Simulation summary

wurtzite GaN with Mg on 16.7% of the cation sites and Ti on 16.7% of the cation sites, (0001) film at 0% biaxial strain, one quasi-random Ga32Mg8Ti8N48 cell by r²SCAN+rVV10 (remark: the same calculation in HSE06 missed its lab check) -> calculated band-gap energy (counting any defect levels) 1.9 eV
Cl2 O2 W1 [Pmc21] by rev-vdW-DF2 (remark: has imaginary modes; on a k-mesh that can miss the band edges) -> calculated band-gap energy 2.0 eV [experiment: Cl2 O2 W1 (Cc): band gap = 2.8 eV (UV-vis diffuse reflectance)]